Computed values

Q: What does r²SCAN give for CdZnTe<sub>2</sub> in No. 115 (remark: doubtful: it includes the strain energy of another functional's geometry)?
A: The mixing energy relative to ZnTe and CdTe in the F-43m structure is 12.55 meV atom⁻¹.

Q: What does PET-OMAD-S (machine-learned potential) give for a neutral V<sub>Sn</sub> center (next to 6 S) in Mo<sub>2</sub>Sn<sub>2</sub>S<sub>7</sub>Se in No. 6 (24 atoms per supercell, pure elements as reference) (remark: doubtful: it includes the strain energy of another functional's geometry)?
A: The ΔE<sub>f</sub> is 1.39 eV.

Task: estimate the r²SCAN result for the (11-20) surface of InAl4Sb5 in R3m (6.7 Å film).
Answer: E<sub>vac</sub> − E<sub>CBM</sub> 4.77 eV

Task: estimate the GGA-PBEsol result for ZnCdSe<sub>2</sub> in No. 115.
Answer: calculated maximum bandgap in the neighbourhood of the Fermi energy 0.736 eV and calculated E<sub>gap</sub> (HOMO-LUMO) 0.736 eV
In the lab, ZnCdSe2 (alloy, F-43m) shows a band gap of 2.1 eV (experimental value quoted from Adachi's 2009 compilation).